Simulation summary

crystal  symmetry  case  method  remark  result  measured
MgZn2In2O6  R3m  +2% biaxial strain in (11-20), no Poisson relaxation  r2SCAN  -  E_strained − E_unstrained 9.436 meV/atom; mean in-plane stress σ∥ (positive = tensile) 5.715 GPa  -
SrGa2S4  I422  -  PET-MAD-S 1.6+D3(BJ) (machine-learned potential)  -  frequency of the lowest Γ-point optical mode (negative values denote imaginary frequencies) 67.40 cm-1  -
K5CuSbAs  R3m  -  PET-MAD-S 1.6 (machine-learned potential)  -  frequency of the lowest Γ-point optical mode (negative values denote imaginary frequencies) 50.10 cm-1  -
MgGa2SiN4  I-42m  at 9 GPa  PBEsol  without LO-TO splitting  maximum zone-center phonon frequency (no LO-TO splitting) 837 cm-1  -
Nb3IrNi2  P4/mmm  same cell size and shape as Nb3IrPt2  HSE06  -  density of states N(E) averaged over approximately EF ± 0.2 eV 0.688 states/eV per atom  -
delafossite YCuO2  R-3m  -  r2SCAN  -  Tr(κL)/3 at room temperature 21.46 W/mK; κph(300 K) perpendicular to the c axis 19.89 W/mK; κL,c(300 K) 24.60 W/mK; mean κ_lat of the monoisotopic crystal at room temperature 21.84 W/mK  -
GaAlAsBi  P3m1  -  PBEsol  -  C44 21.77 GPa; Poisson's ratio (Voigt–Reuss–Hill average) 0.292; polycrystalline longitudinal sound velocity 3.836 km s⁻¹; speed of sound (shear waves, polycrystal) 2.079 km s⁻¹; elastic-constant Debye temperature TD 230.0 K  -
CdHg2BeTe4  I-4  -  r2SCAN+D3(BJ)-ATM  -  ΔHf -0.32 eV/atom  -
BaMgAsH  P4/nmm  -  PBEsol  without LO-TO splitting  maximum zone-center phonon frequency (no LO-TO splitting) 807 cm-1  -
CsLiCl2  P4/nmm  -  WC  -  calculated Eg 5.02 eV  -
TiTaNi2Al4  Pmm2  -  PET-OMat-S (machine-learned potential)  -  incompressibility 127 GPa  -
Zn5S2SeTe2  R3m  -  PBEsol  doubtful  κL,c(300 K) 5.369 W/mK  -
Ba4SbCl5  Immm  same cell size and shape as Ba4AsCl5  PBEsol  -  frequency of the lowest Γ-point optical mode (negative values denote imaginary frequencies) 17.86 cm-1  -
In2S3  C2/m  -  r2SCAN  -  Voigt–Reuss–Hill shear modulus 30.57 GPa; isotropic Young's modulus in the Voigt–Reuss–Hill (VRH) scheme 75.83 GPa; Poisson's ratio (Voigt–Reuss–Hill average) 0.240; polycrystalline longitudinal sound velocity 4.380 km s⁻¹; speed of sound (shear waves, polycrystal) 2.561 km s⁻¹  -
Ba2TaS2Se2  I4/mmm  -  r2SCAN  -  calculated Eg 0.00 eV  -
Sn2GeSi  R3m  -1.5% biaxial strain parallel to (0001)  r2SCAN  -  a-axis length 4.227 angstrom; c-axis length 21.16 angstrom; density ρ 5.145 g/cc; average nearest-neighbour interatomic distance 2.600 angstrom; shortest Si–X distance (X in the first shell) 2.592 angstrom; maximum first-shell Si–neighbour separation r_max 2.601 angstrom  -
CaRh2Zn2B  P4/mmm  -  TPSS  -  ΔHf -0.43 eV/atom  -
Ti4IrAu  P4/mmm  -  r2SCAN  -  frequency of the lowest Γ-point optical mode (negative values denote imaginary frequencies) 71.26 cm-1  -
VFeO3  R3c  -  HSE06  -  net magnetization 1.40 μB/atom  VFeO3 (phase not stated): saturation moment per atom = 0.03 μB (4.2 K, at 11 kG, weak net moment, vibrating coil magnetometer)
Mn5Ni  P-62m  -  MACE-MPA-0 (machine-learned potential)  -  Voigt–Reuss–Hill shear modulus 66.26 GPa; isotropic Young's modulus in the Voigt–Reuss–Hill (VRH) scheme 169.4 GPa; C11 248.3 GPa; C12 110.0 GPa; C13 35.87 GPa; C33 286.4 GPa  -
CsRbCu4V2S8  Pm  -  PBEsol  -  ΔHf -0.88 eV/atom  -
NiCoS2  P-4m2  under uniaxial strain of +0.5% in the [100] direction  HSE06  -  net magnetization 0.25 μB/atom  -
BaPdGe3  I4mm  -1% uniaxial strain along [110]  SevenNet-l3i5 (machine-learned potential)  -  frequency of the lowest Γ-point optical mode (negative values denote imaginary frequencies) 61.96 cm-1  -
CsCl-type SrO  -  -  DD-r2SCANH  -  calculated minimum vertical band gap 5.388 eV  SrO (Fm-3m): smallest direct gap = 5.79 eV (at X, at an unstated temperature, by optical measurements, on a single crystal)